compound  space group  system  method  mean atomic volume [Å³/atom]  experiment
iron pyrite (FeS2)  -  at a pressure of 10 GPa  PBEsol+U  12.2  FeS2 (Pa-3) at ambient pressure: volume 13.25 Å³/atom (diffraction)
rhombohedral WZrC2  R-3m, No. 166  -  DFT-r2SCAN  11.5  -
trigonal Al3PSb2  P3m1, No. 156  -  DFT (LDA)  25.4  -
chalcopyrite-type CuPN2  -  -  PET-OMAD-S (machine-learned potential)  9.5  -
cubic WPdNi4  F-43m, No. 216  -  EAM (force field)  12.5  -
rhombohedral MgHg2ZnTe4  R3m, No. 160  -  DFT (LDA)  31.7  -
tetragonal CaIrRuGe2  I-4m2, No. 119  -  PET-OMat-S (machine-learned potential)  18.4  -
trigonal MgAu2ZnAl  P3m1, No. 156  -  DFT-PBEsol  17.8  -
HfRhPdCu  Pmmm  -  PET-OMAD-S (machine-learned potential)  14.6  -
tetragonal LaRu2Si2N  I4/mmm, No. 139  +3% [110] uniaxial strain  DFT-PBEsol  16.0  -
TiNbCN  Pmm2  -  MACE-MPA-0 (machine-learned potential)  10.9  -
InSc3Ag2  P4/mmm  -  DFT-PBEsol  20.1  -